At the DFT (PBE) level, Ge2N2O [Cmc2_1, orthorhombic] (+3% uniaxial strain along [010], other dimensions held) shows a calculated energy gap of 2.6 eV.

According to DFT (r2SCAN), WGeSi [I4mm, tetragonal] (+0.5% biaxial strain in the (001) plane) has a calculated energy gap of 0.0 eV.

According to HSE06@PBE, the cadmium magnesium telluride Cd2MgTe3 [I-4m2, tetragonal] has a calculated energy gap of 2.0 eV.

At the AM05 level, the potassium gold sulfide KAuS [Cmcm, orthorhombic] (-2.4% uniaxial strain along [001], other dimensions held) shows a calculated energy gap of 2.1 eV.

According to DFT (PBEsol), Ga3AlP4 [P3m1] (on the lattice of Ga3AlAs4) has a calculated energy gap of 1.0 eV.

According to LDA+SOC, HfSnS2Se2 [Pm, monoclinic] (+0.8% biaxial strain in the (100) plane) has a calculated energy gap of 0.0 eV.

When unstrained PbSe (Fm-3m) is measured, the band gap is 0.27 eV (powder, diffuse reflectance). According to GW (G0W0@PBEsol), B1 lead selenide (+3% uniaxial strain along [110], other dimensions held) has a calculated energy gap of 0.6 eV.

At the PBE+D3 level, InGa3Se3S [P3m1, trigonal] shows a calculated energy gap of 0.7 eV.

According to HSE06@PBE, the cesium silver fluoride Cs4AgF5 [C2/m, monoclinic] has a calculated energy gap of 5.0 eV.

At the DFT (PBEsol) level, Fe3Co2Cu7 intermetallic [P-4m2, tetragonal] shows a calculated energy gap of 0.0 eV.

At the DFT (PBE) level, ordered Sn0.5Si0.5O2 [Cmmm, orthorhombic] (-0.75% biaxial strain in the (010) plane) shows a calculated energy gap of 2.3 eV.

At the PBE0@PBE level, ordered InTe0.5Se0.5 [Cm, monoclinic] (-3.6% biaxial strain in the (001) plane) shows a calculated energy gap of 2.1 eV.